TiCrSb2 (space group P-3m1) by r2SCAN meta-GGA (remark: doubtful) -> average DOS within approximately ±0.2 eV of the Fermi level 0.366 states/eV per atom, mean carrier speed at the Fermi energy 2.806 10⁵ m/s, spin polarization near the Fermi level -20.37 %, largest atomic spin magnetic moment 2.692 μB
Hf2VN3 (space group Immm), spin-polarized, FM by HSEsol -> magnetization M 0.36 μB/atom
In3GaTe4 (space group P3m1), (0001)-plane biaxial strain: -3%, cell clamped out of plane by r2SCAN+D3(BJ) -> CBM effective mass 0.34 m₀
VW3 (space group Cmmm), -0.5% biaxial strain parallel to (001) by r2SCAN meta-GGA -> average DOS within approximately ±0.2 eV of the Fermi level 0.445 states/eV per atom
orthorhombic SiS2 (space group Ibam) by rev-vdW-DF2 (remark: without LO-TO splitting) -> maximum zone-center phonon frequency (no LO-TO splitting) 602 cm^-1; vs expt.: highest zone-centre phonon 630 cm⁻¹ (bulk chain structure of edge-sharing tetrahedra, Raman)
HfTi3N4 (space group C2/m), -1.2% biaxial strain parallel to (100) by GFN1-xTB (tight binding) -> mean atomic volume 9.3 Å³/atom
BaSrRuTiO6 (space group P4_2/mmc) by DFT (PBEsol) (remark: doubtful: it includes the strain energy of another functional's geometry) -> energy difference ΔE with respect to the F-43m ordered configuration 1.721 meV atom⁻¹
cubic perovskite YAlO3, under 5 GPa pressure by GW (G₀W₀@PBE) -> theoretical minimum direct energy gap 5.304 eV
In2AlN2As (space group Pm), +0.8% biaxial strain parallel to (010) by revPBE -> theoretical band gap Eg 0.00 eV
NbW2C2N (space group P3m1), +3% biaxial strain parallel to (0001) by revTPSS -> average DOS within approximately ±0.2 eV of the Fermi level 0.243 states/eV per atom
CdTeMoO6, 2D sheet by DFT-LDA -> CBM effective mass 0.98 m₀
TaSi (space group Cmmm) by DFT (PBEsol) -> lowest ω_opt(Γ) (< 0 if imaginary) -92.22 cm^-1